Computed values

When rhombohedral CdSn4S5 (space group R-3m, rhombohedral) is calculated with r²SCAN (remark: doubtful: the gap is so narrow that the bands may be crossed or inverted), the computed smallest direct gap is 0.045 eV.

We ran B3PW91 on trigonal Mg2Cd4S3Se3 (space group P3m1, trigonal) (at 1.5 GPa) and found that its computed smallest direct gap is 2.459 eV.

When Sc3GaAl2N6 (space group P-3m1) is calculated with SCAN0, the computed smallest direct gap is 4.232 eV.

When Y2SSe2 (space group R-3m) (on the lattice of Bi2SSe2) is calculated with DD-RSH-CAM, the computed smallest direct gap is 3.445 eV.

We ran HSE06 on monoclinic BaAs2Sb (space group C2/m, monoclinic) and found that its computed smallest direct gap is 1.194 eV.

We ran evGW0@r²SCAN on tetragonal Be2SnSiAs4 (space group I-4, tetragonal) (-1.6% biaxial strain in the (110) plane) and found that its computed smallest direct gap is 1.417 eV.

When Al2O3 (space group Cmc21) (+3% biaxial strain in the (001) plane) is calculated with LDA, the computed smallest direct gap is 3.963 eV. Measurements on unstrained Al2O3 (corundum, R-3c) find a band gap of 9.1 eV (300 K, normal-incidence specular reflectance).

We ran LDA on SrPbSn2O6 (space group R3) (+1.6% uniaxial strain along [0001]) and found that its computed smallest direct gap is 2.748 eV.

We ran r²SCAN on CsLi2AsBr6 (space group R-3) and found that its computed smallest direct gap is 3.486 eV.

We ran HSE06 on Al2B3N5 (space group I-4m2) (at 5 GPa) and found that its computed smallest direct gap is 4.663 eV.

We ran HSE06 on orthorhombic Ga4AlP4Sb (space group Imm2, orthorhombic) (-3% biaxial strain in the (001) plane, other dimensions held) and found that its computed smallest direct gap is 1.244 eV, its energy relative to the unstrained cell is 24.03 meV/atom and its mean in-plane stress, positive in tension is -6.242 GPa.

We ran GGA-PBEsol on trigonal NaLiNb2S4 (space group P-3m1, trigonal) and found that its computed smallest direct gap is 1.519 eV.

We ran HSE06 on rhombohedral InGaZnO4 (space group R3m, rhombohedral) (+2% uniaxial strain along [0001]) and found that its computed smallest direct gap is 2.918 eV. Experiment gives unstrained InGaZnO4 (R-3m) a band gap of 3.5 eV (single crystal).

When monoclinic Ag2CdSnSTe3 (space group Cm, monoclinic) (-3% uniaxial strain along [010], other dimensions held) is calculated with evGW0@r²SCAN, the computed smallest direct gap is 0.619 eV.

When ScAlN2 (space group P-4m2) (-1% biaxial strain in the (001) plane) is calculated with r²SCAN, the computed smallest direct gap is 3.397 eV.

We ran r²SCANh on trigonal KNaCu2Se2 (space group P-3m1, trigonal) and found that its computed smallest direct gap is 1.189 eV.

When Sr3TaN3 (space group Cmcm) is calculated with HSE12s, the computed smallest direct gap is 1.669 eV.

We ran DD-r²SCANH on SrH2S2 (space group P-3m1) and found that its computed smallest direct gap is 6.081 eV.

When trigonal K3LuNb2O8 (space group P-3m1, trigonal) is calculated with HSE06, the computed smallest direct gap is 6.071 eV.

When cubic LiHfRhGe (space group F-43m, cubic) is calculated with HSE06, the computed smallest direct gap is 2.513 eV and the hole mass (harmonic mean over directions) is 0.512 m_e.

We ran r²SCAN on wurtzite InP (-2.4% uniaxial strain along [11-20], other dimensions held) and found that its computed smallest direct gap is 1.112 eV. Experimentally, InP (P63mc) has a band gap of 1.42 eV (nanostructure, 300 K, photoluminescence).

We ran DD-r²SCANH on orthorhombic Si3GeO8 (space group Pmmm, orthorhombic) and found that its computed smallest direct gap is 8.078 eV.

We ran DD-RSH-CAM on rhombohedral YAlO3 (space group R-3c, rhombohedral) and found that its computed smallest direct gap is 8.374 eV.

When trigonal InSiCN (space group P3m1, trigonal) is calculated with M06-HF, the computed smallest direct gap is 8.507 eV.